Simulation summary

crystal, space group, system, theory, remark, result, expt.
orthorhombic IrB, No. 63, "Co-for-Ir substitution (CoIr), site fraction 1/16", BEEF-vdW, -, electronic density of states near the Fermi level (within about 0.4 eV) 0.152 states/eV per atom, -
SrTaIr2Al, I-4m2, "Zn substituting for Al, 1 in 5", DFT (PBEsol), -, electronic density of states near the Fermi level (within about 0.4 eV) 0.698 states/eV per atom, -
Ga2AlN2As, P3m1, "S substituting for As (next to 1 Al and 3 Ga), 12.5% S", HSE06 hybrid DFT, -, electronic density of states near the Fermi level (within about 0.4 eV) 0.076 states/eV per atom, -
monoclinic Cs2BaCd2S4, No. 12, -, PET-OMAD-S (machine-learned potential), -, K0 21 GPa, -
orthorhombic BaIr2Sn2, No. 67, "Al-for-Sn substitution (AlSn) (4-fold site), site fraction 1/12", AM05, doubtful: it includes the strain energy of another functional's geometry, substitution energy E_sub -0.2 eV, -
orthorhombic UBC, No. 63, "(100)-oriented surface, 7.2 Å thin film", r2SCAN+SOC, -, electronic density of states near the Fermi level (within about 0.2 eV) 1.477 states/eV per atom, -
monoclinic GeO2, No. 12, -, DFT (PBEsol), -, "computed direct gap Eg,dir 2.238 eV", "GeO2 (rutile, P42/mnm): band gap = 4.68 eV"
Nb2Mo3S7Se3, -, ultrathin sheet, HISS, doubtful, electron affinity χ 5.9 eV, -
FePdSb4, P21/c, -, PET-OMat-S (machine-learned potential), -, volume per atom 22 Å³/atom, -
orthorhombic LaAgGa2, No. 63, -, DFT (PBEsol), -, formation energy per atom -0.5 eV per atom, -
tetragonal HfRhNiZn, No. 119, "(100)-oriented surface, 6.0 Å thin film", r2SCAN meta-GGA, -, work function Φ 4.2 eV, -
monoclinic Pb5HgTe6, No. 12, -, HSE06 hybrid DFT, doubtful, computed widest band gap in the vicinity of the Fermi level 0.226 eV; computed gap between the highest occupied and lowest unoccupied levels 0.226 eV, -
hexagonal Mg3Ir2CuIn3, No. 189, "(10-10)-oriented surface, 19.8 Å thin film", r2SCAN meta-GGA, -, avg. NN distance rNN 2.716 Å; slab thickness between the outermost nuclei 18.39 Å; minimum nearest-neighbour distance 2.652 Å, -
rhombohedral ScInSe2, No. 160, "(11-20)-oriented surface, 9.6 Å thin film", DFT-LDA, -, ionisation energy 4.9 eV, -
tetragonal Hf3Al2, No. 136, "(100)-oriented surface, 15.0 Å thin film", HISS, -, work function Φ 3.9 eV, -
Ti2CrCN2, Immm, -, HSE06 hybrid DFT, doubtful: it includes the strain energy of another functional's geometry, formation energy per atom -1.2 eV per atom, -
PbFCl-type GdOCl, -, "Se-for-Cl substitution (SeCl), site fraction 1/8", HSE06 hybrid DFT, -, substitution energy E_sub 3.1 eV, -
monoclinic TaSnSe4, No. 12, -, r2SCAN+D3(BJ), -, formation energy per atom -0.6 eV per atom, -
monoclinic RbCo3O6, No. 12, "(010)-oriented surface, 12.6 Å thin film", HSE06 hybrid DFT, -, magnetization M 0.3 μB/atom, -
Mg2Sc3Pd4, -, "(0001) thin film, slab thickness of about 9 Å, indexed in the ordered cell, Sc atoms nearest the surface replaced with Hf", HSE06 hybrid DFT, -, computed Eg 0.0 eV, -
trigonal CsNaPH, No. 156, "(11-20)-oriented surface, 15.2 Å thin film", DFT (PBEsol), -, electron affinity χ 2.0 eV, -
monoclinic VTe2, C2/m, "sheet, 2 layers", rMS-RPBEl, -, electronic density of states near the Fermi level (within about 0.2 eV) 0.496 states/eV per atom; spin polarization around the Fermi energy 48.26 %; maximum atom-resolved spin moment 1.818 μ_B, -
Mn3Fe3Ga2, Pmmm, "neutral Fe-on-Ga antisite, 32-atom cell", r2SCAN meta-GGA, -, electronic density of states near the Fermi level (within about 0.4 eV) 0.615 states/eV per atom; spin polarization around the Fermi energy -55.14 %; total spin moment per cell 74.36 μ_B; maximum atom-resolved spin moment 3.531 μ_B, -
triclinic SiSbTe2S, No. 1, -, HSEsol, doubtful: it includes the strain energy of another functional's geometry, energy relative to the composition-weighted average of SiSbTe3 and SiSbS3 in their R-3 forms 11.79 meV atom⁻¹, -
hexagonal YCuIn, No. 189, -, DFT (PBEsol), -, formation energy per atom -0.5 eV per atom, -
Hf3ZrSb2As2, P3m1, "neutral As vacancy (next to 3 Hf and 3 Zr), 32-atom cell, from the pure elements", r2SCAN meta-GGA, -, defect formation energy 4.6 eV, -
monoclinic CdHgZn6Se8, No. 8, -, r2SCAN meta-GGA, -, theoretical density 5.716 g/cm3; avg. NN distance rNN 2.476 Å; a-axis length 27.94 Å; b lattice parameter 4.075 Å; c 7.052 Å; angle β between the conventional lattice vectors a and c 104.6 deg, -
Zn2CdO3, Cmc21, -, r2SCAN meta-GGA, -, volume per atom 13 Å³/atom, -
orthorhombic Zr3WN6, No. 36, "vanadium-for-W substitution, site fraction 1/4", DFT (PBEsol), -, substitution energy E_sub 0.2 eV, -
tetragonal Ba4SbBiO, No. 107, -, r2SCAN meta-GGA, -, a-axis length 5.267 Å; c 18.86 Å, -
Zr3Ta2C5, C2/m, "(100) surface, 9.3 Å film", r2SCAN meta-GGA, -, surface energy 4.3 J/m², -
tetragonal HfSb2, No. 140, -, r2SCAN meta-GGA, -, volume per atom 24 Å³/atom, HfSb2 (Pnnm): volume = 24.00 Å³/atom (diffraction)